Formula  Space group  Case  Method  Remark  Result  experimental value
In₂Ga₃AsN₆  P3m1  -  PET-OMAD-S (machine-learned potential)  -  bulk modulus B 142 GPa  -
Hf₂TiN₃  P2/m  -  DFT-PBE  -  average of the 6 shortest interatomic distances from the Hf site 2.234 Å  -
WMoS₂Se₂  P-6m2  (0001) plane strained biaxially by +3%, remaining dimensions unchanged  B3PW91  -  computed band gap Eg 0.84 eV  WMoS2Se2 (alloy, P63/mmc): optical gap 1.74 eV (nanostructure, UV-Vis absorbance)
PbFe2HfO6  R3  -  TPSS  doubtful: it includes the strain energy of another functional's geometry  E_form -1.86 eV per atom  -
Lu₄Y₂O₉  R3  -  DFT (LDA)  -  computed band gap Eg 4.08 eV  -
VZrCN  R3m  -  DFT (r2SCAN)  -  density of states N(E) averaged over approximately EF ± 0.2 eV 0.441 states/eV per atom; Fermi velocity averaged over the Fermi surface 4.066 10⁵ m/s  -
ZrS₂  I4₁/amd  -  DFT (LDA)  doubtful: it includes the strain energy of another functional's geometry  energy relative to the P21/c phase 104.8 meV per atom  -
InGaSe₃  R3c  -  DFT-PBE  -  E_form -0.42 eV per atom  -
Mg2SiO4  Fd-3m  -3% biaxial strain in the (001) plane, other dimensions held  DFT-PBEsol  -  electron effective mass 0.41 mₑ  -
Ti₂Nb₂CoRu₃  Fmmm  (100) in-plane biaxial strain of -2.25%  DFT-PBEsol  doubtful  density of states N(E) averaged over approximately EF ± 0.2 eV 1.102 states/eV per atom; E(ε) − E(0) 9.103 meV per atom; mean in-plane normal stress in the tension-positive convention -3.771 GPa  -
Pd₂CuBi  P-6m2  -  optB88-vdW  -  density of states N(E) averaged over approximately EF ± 0.2 eV 0.421 states/eV per atom; Fermi velocity averaged over the Fermi surface 6.730 10⁵ m/s  -
InGa3Al2N6  Cm  -1% uniaxial strain along [010]  DFT-PBE  -  cell volume per atom 12.0 A^3/atom  -